DFT (r2SCAN) run on La9Cu4Pd5O18 in P4/mmm finished: magnetic moment = 0.00 μB per atom
DFT (r2SCAN) run on Ti2Nb3Co4CuGe5 in R3m finished: volume = 15.2 Å³ per atom
DFT (r2SCAN) run on Li2BaGeS4 in I-42m finished: volume = 22.6 Å³ per atom
DFT (r2SCAN) run on K4Ga4Ge12Si7 in P-43n, temperature: 300 finished: lattice thermal conductivity in its best direction at 300 K by the Boltzmann equation in r2SCAN = 5.59 W/(m K), mean lattice thermal conductivity with one isotope of each element at 300 K by the Boltzmann equation in r2SCAN = 5.70 W/(m K), share of the heat-carrying phonons' scattering that is by four-phonon collisions in r2SCAN at 300 K = 10 %, free path beyond which half of the heat is carried at 300 K by the Boltzmann equation in r2SCAN = 186.1 nm, lattice thermal conductivity along a at 300 K by the Boltzmann equation in r2SCAN = 5.59 W/(m K), lattice thermal conductivity along b at 300 K by the Boltzmann equation in r2SCAN = 5.59 W/(m K)
r²SCAN+rVV10 run on monoclinic ordered Cd0.5Zn0.5Sb2 in P21/c finished: calculated band gap = 0.60 eV
r²SCAN+rVV10 run on orthorhombic K2HgCl4 in Pbam finished: density = 3.54 g/cm³, energy above competing phases = 4 meV/atom, cohesive energy = 2.81 eV/atom
DFT (r2SCAN) run on La3Ga3Al2O12 in Ia-3d, (100) surface (remark: may be polar) finished: surface energy = 1.45 J/m²
r²SCAN+rVV10 run on monoclinic Sc3In2Te6 in C2/m finished: volume = 30.8 Å³ per atom
hybrid DFT (HSE06) run on AlIr5V6O24 in Imm2 finished: magnetic moment = 0.00 μB per atom
DFT (r2SCAN) run on CaLa2CeN4 in C2/m, (31-1) surface finished: surface energy = 0.71 J/m²
DFT (r2SCAN) run on trigonal MgBe7O8 in P3m1, (11-20) slab finished: ionization energy = 5.45 eV
r²SCAN+U run on CaTi2O4-type MgCr2O4 finished: calculated band gap = 2.90 eV; vs experimental value: MgCr2O4 (Fd-3m): optical gap = 1.95 eV (nanostructure, diffuse reflectance)
DFT (r2SCAN) run on tetragonal Th3RuAsO5 in P4/nmm finished: formation energy = -3.35 eV per atom
Boltzmann equation in PET-MAD, on a structure that the potential relaxed and DFT didn't run on rhombohedral MgSiB2O6 in R-3, temperature: 300 finished: mean lattice thermal conductivity at 300 K by the Boltzmann equation in a learned potential = 22.37 W/(m K), lattice thermal conductivity in its best direction at 300 K by the Boltzmann equation in a learned potential = 26.01 W/(m K), lattice thermal conductivity in its worst direction at 300 K by the Boltzmann equation in a learned potential = 15.11 W/(m K), ratio of the best direction's lattice thermal conductivity to the worst's at 300 K by the Boltzmann equation in a learned potential = 1.72, mean lattice thermal conductivity with one isotope of each element at 300 K by the Boltzmann equation in a learned potential = 22.97 W/(m K), mean width of the phonons, as a share of their frequency, at 300 K by the Boltzmann equation in a learned potential = 0.76 %
r²SCAN+rVV10 run on rhombohedral SnP2Se3S3 in R3 finished: calculated band gap = 1.02 eV
hybrid DFT (HSE06) run on orthorhombic Fe8Os5Ir3Al31 in Pmm2 finished: calculated band gap = 0.79 eV
hybrid DFT (HSE06) run on monoclinic ordered MgIn2GeAs0.5P3.5 in Cm finished: magnetic moment = 0.00 μB per atom
r²SCAN+U run on monoclinic BeV2O4 in P21/c finished: magnetic moment = 0.57 μB per atom
DFT (r2SCAN) run on TiSn2O4 in P42/mbc finished: volume = 15.4 Å³ per atom
DFT (r2SCAN) run on monoclinic ordered CsRbAgIn2.5Ga0.5Te6 in C2/c finished: formation energy = -0.74 eV per atom
r²SCAN+rVV10 run on tetragonal HgZnGeS4 in I-4, (100) slab finished: surface energy = 0.74 J/m²
r²SCAN+U run on monoclinic Cu2TiTa3O11 in Cc finished: volume = 12.1 Å³ per atom
DFT (r2SCAN) run on orthorhombic GaAl2N3 in Pnnm finished: density = 4.22 g/cm³, energy above competing phases = 31 meV/atom, cohesive energy = 5.34 eV/atom
DFT (r2SCAN) run on tetragonal Sc5Tl2O2 in P4/mmm, (211) slab finished: work function = 3.54 eV
hybrid DFT (HSE06) run on rock salt GeS in Fm-3m finished: calculated band gap = 0.10 eV; vs experimental value: GeS (phase not stated): band gap = 1.65 eV (direct)
AMSET without the carriers' screening of phonons (r²SCAN's bands fitted to HSE06's, with spin-orbit coupling) run on InGaTe5 in I-4, temperature: 600, bands: hse06, carriers: electrons, doping: 19 finished: Seebeck coefficient with 10¹⁹ electrons per cm³ at 600 K by AMSET = -381 μV/K, peak power factor with electrons at 600 K by AMSET = 33.0 μW/(cm K²), peak power factor with electrons at 600 K by AMSET along the best axis = 47.7 μW/(cm K²), ratio of the best axis's peak power factor with electrons at 600 K by AMSET to the worst axis's at that doping = 1.9, peak figure of merit with electrons at 600 K for an assumed lattice = 1.13
DFT (r2SCAN) run on trigonal Na2PdC2 in P-3m1 finished: volume = 17.9 Å³ per atom
Boltzmann equation in r²SCAN run on YTa7O19 in P-6c2, temperature: 300 finished: mean width of the phonons, as a share of their frequency, in r2SCAN at 300 K = 4.8 %, share of the lattice thermal conductivity that is tunnelling between modes at 300 K by the Boltzmann equation in r2SCAN = 32.70 %
hybrid DFT (HSE06) run on orthorhombic Gd3ScO6 in Cmc21 finished: calculated least direct gap = 5.23 eV
DFT (r2SCAN) run on TbAl2C2 in P-3m1 finished: contrast of the reflectance between polarisations at 555 nm = 40 points
HSE06, on the structure from r²SCAN+U, of the electrons alone, at long wavelengths run on rhombohedral BiFe2SbO6 in R3 finished: birefringence = 0.148, refractive index = 2.402
r²SCAN+rVV10 run on trigonal Ga2SnSe3 in P-3m1, spin-restricted finished: formation energy = -0.57 eV per atom